DFT results

| formula | space group | system | method | remark | result | lab value |
|---|---|---|---|---|---|---|
| HgS | P6_3/mmc, hexagonal | - | PBEsol | - | density 7.731 g/cm³; mean distance to the nearest neighbour 2.497 Å; lattice constant a 4.324 Å; lattice constant c 6.171 Å; mean distance from the S site to its 3 nearest neighbours 2.497 Å | HgS (cinnabar, P3121): density 8.1 g/cm³ |
| Nb5VCoCu | Pmm2 | - | PBEsol | - | lowest optical phonon at the zone centre (negative if imaginary) 117.3 cm⁻¹ | - |
| Mo2S5Ta2Te3 | P3m1, trigonal | - | r2SCAN+rVV10 | - | shear modulus (Hill average) 30.63 GPa; Young's modulus (Hill average) 76.12 GPa; elastic constant C11 166.4 GPa; elastic constant C12 45.04 GPa; elastic constant C13 11.42 GPa; elastic constant C33 53.72 GPa | - |
| Pu2InGe | P4/mmm | - | PBEsol | not the ground state | volume 22.4 Å³/atom | - |
| C4OSn5 | R-3m, rhombohedral | - | PBEsol | - | elastic constant C33 275.3 GPa; elastic constant C44 31.64 GPa; Poisson's ratio (Hill average) 0.334; longitudinal speed of sound in a polycrystal 5.106 km/s; transverse speed of sound in a polycrystal 2.547 km/s; elastic Debye temperature 354.6 K | - |
| Al2C6Cl10N2Se4 | P-1, triclinic | - | rVV10 | - | lowest optical phonon at the zone centre (negative if imaginary) 33.26 cm⁻¹ | - |
| ordered In0.5Al0.5Sb | R3m, rhombohedral | biaxially strained by -2% in the (0001) plane | r²SCAN | - | strain normal to the (0001) plane 1.121 % | - |
| LiNb3O8 | P21/c | - | TASK | - | calculated band gap 4.05 eV | band gap 3.71 eV (powder, diffuse reflectance) |